formula  symmetry  case  theory  volume [Å³ per atom]  experimental value
B5AlP5As  #156  +1.5% uniaxial strain along [11-20]  PBEsol  13.3  -
Mg4VO5  #87  spins parallel  r2SCAN  9.5  -
AgH4WNTe4  I-4  -  r2SCAN+D3(BJ)  21.6  -
CaRuCuSi2  #119  -1% biaxial strain in the (001) plane  OFR2  16.0  -
Cu4CdHgSn2Te8  #38  at 2 GPa  r2SCAN  29.2  -
Fe3PdNi12  #123  -  HSE06  11.5  -
Tl2PdF3Cl  #38  -  PBEsol  21.5  -
Ta5Cr4Co  #123  -  PET-OMat-S (machine-learned potential)  14.7  -
C28H18N2O2  P21/c  at 1.5 GPa  r2SCAN+D4  8.5  C28H18N2O2 (P21/c) at ambient pressure: volume 9.75 Å³/atom (296 K, diffraction)
orthorhombic SrCuO2  -  -  MACE-MPA-0 (machine-learned potential)  13.9  -
Ni5Cu  #123  -  EAM (force field)  11.0  -
CuPS3  #136  -  SevenNet-l3i5 (machine-learned potential)  22.0  -
PbVF6  #166  -  SevenNet-l3i5 (machine-learned potential)  13.7  -
TaNi3  #194  -  r2SCAN  12.0  TaNi3 (Pmmn): volume 12.22 Å³/atom (diffraction)
B2Al5P7  #160  at 2 GPa  PBEsol  17.6  -
Zn4C  #221  -  vdW-DF2  16.9  -